Simulation summary

Crystal & Symmetry & Case & Theory & Remark & Result & lab value \\
\hline
Ge16O48RuSr15 & I4mm & - & r2SCAN & - & average volume per atom 11 A^3/atom & - \\
N4ZnZr8 & I4/m & (110)-oriented surface & PBEsol & - & surface formation energy 1.9 J m-2 & - \\
Ba2HfS4 & I4/mmm & (001)-oriented surface & r2SCAN & - & ionisation energy 4.7 eV & - \\
Hg2S3Zn & Cmc21 & (010)-oriented surface & r2SCAN & - & surface formation energy 0.3 J m-2 & - \\
η2-AlCu & - & - & RPBE & −1.21 eV and −1.55 eV on other faces & OH adsorption energy (RPBE) -1.33 eV & - \\
S5SbSc6 & C2/m & (10-1)-oriented surface & r2SCAN & - & electron work function 3.1 eV & - \\
Bi2O3 & P-421c & - & HSEsol & - & average volume per atom 17 A^3/atom & volume 16.88 Å³/atom (diffraction) \\
CaGeNi & P4/nmm & - & r2SCAN & - & formation enthalpy -0.6 eV/atom & - \\